Within PBE, Li₃AsO₄ (I4/mmm) is found to have a hole effective mass mh* harmonically averaged over directions of 1.528 mₑ.

WSSe (P-3m1) (+1.5% biaxial strain in the (0001) plane) was studied in LDA (VWN), where its theoretical lowest direct bandgap equals 1.509 eV. As measured, WSSe (alloy, P63/mmc) has an optical gap of 1.77 eV (1 layer, micro-photoluminescence peak).

Within PBE, MnRuNiGe (F-43m) (using the MnCoNiGe cell parameters) is found to have a net magnetization of 1.02 μB/atom.

ordered Sc₀.₅In₀.₅N (R-3m) ((0001) biaxial strain, ε = -0.75%) was studied in AM05, where its strain energy Es equals 1.944 meV/atom and its ⟨σ∥⟩ (tension positive) equals -3.424 GPa.

Within PBEsol, Bi₂VAsO₈ (I-4) is found to have a CBM effective mass of 2.25 mₑ.

KInP₂S₇ (C2) was studied in MACE-MPA-0 (machine-learned potential), where its formation energy equals -0.52 eV per atom.

Within rev-vdW-DF2, Sn₃MoSe₆Te₂ (Pm) is found to have a mean atomic volume of 26.2 Å^3/atom.

Within r2SCAN+rVV10, GaB₅N₅P (P3m1) is found to have a lattice parameter a of 2.606 Å, a lattice parameter c of 18.89 Å, a density of 3.359 g/cm3 and an avg. NN distance rNN of 1.625 Å.

SrMgSe₂ (R-3m) ((0001) biaxial strain, ε = -2.25%) was studied in PBEsol, where its frequency of the lowest Γ-point optical mode (negative values denote imaginary frequencies) equals 119.3 cm⁻¹ and its average ε∞ equals 6.204.

rutile-type ZrO₂ was studied in PBEsol, where its density equals 5.399 g/cm3, its avg. NN distance rNN equals 2.093 Å, its lattice parameter a equals 4.842 Å, its lattice parameter c equals 3.233 Å and its mean bond length between the Zr site and its 6 nearest neighbours equals 2.094 Å. As measured, ZrO2 (phase not stated) has a density of 5.8 g/cm³ (engineering ceramic).

Within PBEsol, double perovskite Sr₂MgMoO₆ (I4/m) is found to have an εs of 24.2.

Within PBE, GdAuIn (P-62m) ([11-20]–[0001] shear strain: +1.5%) is found to have an avg. NN distance rNN of 2.954 Å, a min. Au–1NN distance of 2.847 Å and a maximum first-shell Au–neighbour separation r_max of 3.166 Å.

Within PET-OMat-S (machine-learned potential), Pd₃Ni₅Si₈ (Cm) is found to have a mean atomic volume of 13.3 Å^3/atom.

Within rev-vdW-DF2, GaB5N6 (P-62m) (-1.6% biaxial strain in the (11-20) plane) is found to have a hole effective mass mh* harmonically averaged over directions of 0.967 mₑ, a strain energy Es of 5.926 meV/atom and a ⟨σ∥⟩ (tension positive) of -6.050 GPa.

Within PBE, LiAgCSe₃ (Cc) (6 GPa) is found to have a theoretical lowest direct bandgap of 1.203 eV.

TaWS4 (P-6m2) (+2% biaxial strain in the (0001) plane) was studied in PBE+D3(BJ), where its theoretical electronic band gap equals 0.00 eV.

Within LDA, Cd₂ZrSnO₆ (P4/mmm) (remark: doubtful: it includes the strain energy of another functional's geometry) is found to have a formation energy of -2.01 eV per atom.

α-PbO (P4/nmm) was studied in optB86b-vdW (remark: without LO-TO splitting), where its highest Γ-point phonon frequency equals 398 cm⁻¹.

Within MACE-MPA-0 (machine-learned potential), FeCoB₂ (I-4m2) ((001) biaxial strain, ε = -0.75%) is found to have a strain energy Es of 1.173 meV/atom and a ⟨σ∥⟩ (tension positive) of -3.240 GPa.

Within PBEsol, Fe₂CoPd (P4/mmm) (-2.4% uniaxial strain parallel to [001]) is found to have a net magnetization of 1.90 μB/atom.

Ir₅CoAl₆ (Cmmm) (+1% uniaxial strain parallel to [100]) was studied in PBE, where its maximum first-shell Co–neighbour separation r_max equals 2.583 Å and its mean transverse normal strain equals -0.257 %.

Within MACE-MPA-0 (machine-learned potential), 8H-ZnS (P6₃mc) ((0001) in-plane biaxial strain of -4.5%, no out-of-plane cell relaxation) is found to have a strain energy Es of 50.15 meV/atom and a ⟨σ∥⟩ (tension positive) of -9.872 GPa.

Within rSCAN, SrAl₂Se₄ (Cccm) (using the SrGa₂Se₄ cell parameters) (remark: doubtful) is found to have a hole effective mass mh* harmonically averaged over directions of 0.730 mₑ.

Pb2SeTe (Pmc21) (-1.5% biaxial strain in the (100) plane) was studied in PBEsol (remark: doubtful), where its strain energy Es equals 3.108 meV/atom.